First-principles data

NiSi (Fm-3m) | DFT (PBE) | volume: 13 Å³/atom; vs lab value: NiSi (Pnma): volume = 12.15 Å³/atom (diffraction)
In2ScYN4 (Pmmm), Pmm2 ordering, 62% unlike pairs | PET-OMat-S (machine-learned potential) | volume: 13 Å³/atom
ideal beta-cristobalite SiO2, at 4.5 GPa | DFT (PBE) | lattice constant a: 7.392 Å | density: 1.976 g/cm³ | mean distance to the nearest neighbour: 1.600 Å | shortest distance from O to its first shell of neighbours: 1.600 Å | longest distance from O to its first shell of neighbours: 1.600 Å | change in volume: -2.895 %; vs lab value: SiO2 (beta cristobalite, Fd-3m) at ambient pressure: a = 7.16 Å; SiO2 (β-cristobalite, Fd-3m) at ambient pressure: density = 2.19 g/cm³
ordered Hg0.5Zn0.5S (P3m1), uniaxial strain ε = -0.8% along [0001] | HSE06@PBE | calculated band gap: 1.3 eV
IrTe2 (C2/m), (001)-plane biaxial strain: +2% | r2SCAN meta-GGA | volume: 25 Å³/atom; vs lab value: unstrained IrTe2 (C2): volume = 23.77 Å³/atom (100 K, diffraction)
Na3AsS4 (P-43m) | DFT (PBEsol) | lowest optical phonon at the zone centre (negative if imaginary): -27.17 cm⁻¹ | mean electronic relative permittivity: 2.312 | long-wavelength refractive index (mean over directions): 1.520 | birefringence (extraordinary less ordinary index): 0.000
HgBe3S2Se2 (Pmm2), +1% biaxial strain in the (010) plane | DFT (PBEsol) (remark: doubtful) | hole mass (harmonic mean over directions): 0.639 m_e
FeNi (R-3m), uniaxial strain ε = -2% along [11-20] | MEAM (force field) | volume: 11 Å³/atom; vs lab value: unstrained FeNi (P4/mmm): volume = 11.49 Å³/atom (diffraction)
cubic PbTiO3 (Pm-3m), started as Pmmm | DFT (PBEsol) | formation energy: -2.4 eV/atom; vs lab value: PbTiO3 (macedonite, P4mm): formation enthalpy = -1198.7 kJ/mol, or -2.4847 eV/atom (298.15 K)
Ga2Al3N4As (Imm2) | MACE-MPA-0 (machine-learned potential) (remark: without LO-TO splitting) | highest zone-center phonon frequency: 682 cm-1
Al2Co (P-3m1) | DFT-LDA | volume: 13 Å³/atom
GaCu3Ni3Ta (Pmmm), -2.4% axial strain along [100] at fixed cross-section | PET-OMat-S (machine-learned potential) | energy relative to the unstrained cell: 4.654 meV/atom | uniaxial stress, positive in tension: -5.033 GPa
ordered Cd0.25Hg0.5Zn0.25Te (Pmm2) | LAK | hole mass (harmonic mean over directions): 0.101 m_e
ordered KBr0.5I0.5 (P4/mmm) | DFT (PBE) | lattice constant a: 4.200 Å | lattice constant c: 8.396 Å | density: 3.195 g/cm³ | mean distance to the nearest neighbour: 3.609 Å | shortest distance from I to its first shell of neighbours: 3.695 Å | longest distance from I to its first shell of neighbours: 3.695 Å
Nb2CTi (R-3m) | SevenNet-0 (machine-learned potential) (remark: without LO-TO splitting) | highest zone-center phonon frequency: 599 cm-1
NiCrTe2 (P-3m1) | SevenNet-l3i5 (machine-learned potential) (remark: without LO-TO splitting) | highest zone-center phonon frequency: 177 cm-1
Ge2SiC (P-4m2), (001)-plane biaxial strain: +1% | PET-MAD-S 1.6 (machine-learned potential) | energy relative to the unstrained cell: 1.920 meV/atom | mean in-plane stress, positive in tension: 1.819 GPa
ε-ZrH2 (I4/mmm) | PW91 | density of states within about 0.2 eV of the Fermi level: 0.221 states/eV per atom
L11 PtCo | DFT (PBE) | density of states within about 0.2 eV of the Fermi level: 1.082 states/eV per atom | mean Fermi velocity: 3.833 10⁵ m/s | spin polarisation near the Fermi level: -66.33 % | largest spin moment on one atom: 1.895 μB; vs lab value: PtCo (CuAuI type, P4/mmm): ordered moment = 1.6 μB (for Co, atomically ordered)
VTiHf2O8 (Cm), ε_biax = +3.6% in the (001) plane, all other strains zero | DFT (PBEsol) | largest spin moment on one atom: 0.978 μB | mean in-plane stress, positive in tension: 8.862 GPa
AlNbAs2Br2, sheet | PBE+SOC (remark: doubtful) | ionization energy: 5.4 eV
Hf3N4 (I-43d) | PET-OMat-S (machine-learned potential) | formation energy: -1.6 eV/atom
NbTaTiN3 (Imm2) | PET-OMat-S (machine-learned potential) | lowest optical phonon at the zone centre (negative if imaginary): -80.24 cm⁻¹
purple plague (Al2Au) (Fm-3m), at 16 GPa | rev-vdW-DF2 | density of states within about 0.2 eV of the Fermi level: 0.289 states/eV per atom | mean Fermi velocity: 10.92 10⁵ m/s
GeSi2 (P-3m1), (0001)-plane biaxial strain: +3.6% | PW91 | lowest optical phonon at the zone centre (negative if imaginary): 79.02 cm⁻¹
ordered Ge0.75Si0.25 (R3m), ε_biax = -2.25% in the (0001) plane, all other strains zero | DFT-LDA | lowest optical phonon at the zone centre (negative if imaginary): 68.87 cm⁻¹
Al2ScLaO6 (R32) | DFT (PBE) | formation energy: -3.2 eV/atom
In2AlPAs2 (Imm2), +1.5% shear strain between [010] and [001] | r2SCAN meta-GGA | hole mass (harmonic mean over directions): 0.176 m_e | energy relative to the unstrained cell: 0.841 meV/atom | shear stress: 0.705 GPa
BiInNF (P3m1) | DFT-LDA | density of states within about 0.2 eV of the Fermi level: 0.180 states/eV per atom | mean Fermi velocity: 10.26 10⁵ m/s
ordered Cd0.25Zn0.75S0.5Te0.5 (Cmm2), +1.5% axial strain along [001] at fixed cross-section | DFT (PBE) | hole mass (harmonic mean over directions): 0.198 m_e | energy relative to the unstrained cell: 1.211 meV/atom | uniaxial stress, positive in tension: 0.996 GPa
Cr2MgO4 (Cmc21), uniaxial strain ε = +1% along [001] | DFT (PBE) | volume: 10 Å³/atom; vs lab value: unstrained Cr2MgO4 (Fd-3m): volume = 10.33 Å³/atom (diffraction)
ZrSnS4 (P2/m) | HSE06 hybrid DFT | calculated smallest direct gap: 1.296 eV